Computed values

[r2SCANh] cubic Mg2Si: static dielectric constant = 19; vs experiment: static permittivity 20 (300 K, quoted from Madelung's handbook)
[HSEsol] rock-salt KBr (Fm-3m, #225): static dielectric constant = 5; vs experiment: static permittivity 4.9 (B1, 100 Hz to 10 GHz)
[PBE] GaP: static dielectric constant = 13; vs experiment: static permittivity 11.1 (zincblende, 298 K)
[r2SCAN+rVV10] chalcopyrite ZnSiAs2 (I-42d): static dielectric constant = 12
[HSE06] monoclinic Ti5BaO11 (P21/c, #14): static dielectric constant = 50; vs experiment: static permittivity 41 (ceramic, microwave frequency, hot pressed at 1050 C)
[r2SCAN] BaY2ZnO5 (Pnma): static dielectric constant = 19; vs experiment: static permittivity 15.4 (ceramic, microwave frequency)
[r2SCAN+rVV10, with HSE06's ε∞] orthoferrite FeYO3: static dielectric constant = 28
[r2SCAN+rVV10] cristobalite-type BPO4: static dielectric constant = 5
[PBE+D3] monoclinic NbAlCa2O6 (P21/c, #14): static dielectric constant = 24; vs experiment: static permittivity 30 (dielectric resonator)
[HSEsol] scheelite-type CaMoO4 (I41/a): static dielectric constant = 11; vs experiment: static permittivity 9.5 (ceramic, microwave, sintered with Y2O3-Li2O aid at 775 C)
[HSE06+D3] Li2MoO4 (R-3): static dielectric constant = 5; vs experiment: static permittivity 5.61 (rhombohedral R-3, ceramic, microwave frequency, cold sintered, 95.7% dense)
[PBEsol] gray Se: static dielectric constant = 28; vs experiment: static permittivity 8.5 (trigonal)
[BLYP] santarosaite (CuB2O4): static dielectric constant = 8; vs experiment: static permittivity 5.3 (tetragonal, ceramic, 293 K, terahertz time domain spectroscopy)
[r2SCAN0] monoclinic Nb3LiO8 (P21/c, #14): static dielectric constant = 33; vs experiment: static permittivity 34 (ceramic, at microwave frequency)
[revPBE+D3] scheelite WCaO4: static dielectric constant = 11; vs experiment: static permittivity 10 (ceramic, microwave frequency)
[r2SCAN+D4] Ba3MgNb2O9 (P-3m1): static dielectric constant = 37; vs experiment: static permittivity 32 (perovskite, ceramic, 2 mol% Mn added, at 9.9 GHz)